Calculated properties

GGA-PBEsol run on ordered W0.5Mo0.5 (Cmme) finished: atomic volume = 15.5 Å³/atom
PBE+U run on NaVSiO4 (Cmcm) finished: atomic volume = 11.1 Å³/atom
MACE-MPA-0 (machine-learned potential) run on Zr3VO8 (Pm-3m), at 2 GPa finished: atomic volume = 10.9 Å³/atom
PET-MAD-S 1.6 (machine-learned potential) run on Pb5C3Ge2 (P3m1) finished: atomic volume = 23.9 Å³/atom
GGA-PBE run on RuCoNiGe6 (P3m1) finished: atomic volume = 16.1 Å³/atom
GGA-PBE run on hawleyite (cadmium sulfide) finished: atomic volume = 26.1 Å³/atom [observed: volume 24.81 Å³/atom (diffraction)]
GGA-PBEsol run on rock-salt barium oxide finished: atomic volume = 20.7 Å³/atom
vdW-DF2 run on LiCuS2 (Pnnm) finished: atomic volume = 18.4 Å³/atom
rev-vdW-DF2 run on HfTe2 (hafnium ditelluride) (P-3m1) finished: atomic volume = 31.1 Å³/atom
r²SCAN+D3(BJ) run on AsS (P63/mmc) finished: atomic volume = 18.4 Å³/atom [observed: AsS (P21/c): volume 24.95 Å³/atom (293 K, diffraction)]
MACE-MPA-0 (machine-learned potential) run on Ga2AlN2P (P3m1) finished: atomic volume = 13.9 Å³/atom
LDA run on WMoS2Te2 (P-6m2) finished: atomic volume = 20.0 Å³/atom
GGA-PBE run on CsRbHfF6 (P3m1) finished: atomic volume = 19.8 Å³/atom
PET-OMat-S (machine-learned potential) run on 4H-silicon finished: atomic volume = 20.4 Å³/atom [observed: Si (Fd-3m): volume 20.02 Å³/atom (300 K, diffraction)]
GGA-PBEsol run on NiSe (nickel selenide) (Fm-3m) finished: atomic volume = 14.7 Å³/atom [observed: NiSe (P63/mmc): volume 15.55 Å³/atom (diffraction)]
PET-MAD-S 1.6 (machine-learned potential) run on SiSn (P63mc), -1% uniaxial strain along [1-100] finished: atomic volume = 27.3 Å³/atom
LDA run on Ga2YB3As6 (P3m1) finished: atomic volume = 16.7 Å³/atom
GGA-PBE run on V2Te3 (R-3), -1% biaxial strain in the (0001) plane finished: atomic volume = 24.8 Å³/atom
revPBE run on ordered Ta0.5Nb0.5C (P-6m2), -0.8% biaxial strain in the (0001) plane finished: atomic volume = 13.1 Å³/atom
optB86b-vdW run on Ga2AsBi (P-4m2), at 1 GPa finished: atomic volume = 22.4 Å³/atom
vdW-DF-cx run on NaZnCO3F (P-6m2), at 6 GPa finished: atomic volume = 10.7 Å³/atom
PET-OMat-S+D3(BJ) (machine-learned potential) run on ordered Hf0.6Zr0.4S2 (C2/m), -1% uniaxial strain along [010] finished: atomic volume = 21.5 Å³/atom
PET-OMat-S (machine-learned potential) run on Co3Cu3Sb2 (P4mm) finished: atomic volume = 13.6 Å³/atom
GGA-PBEsol run on GaAlNSb (R3m) finished: atomic volume = 17.3 Å³/atom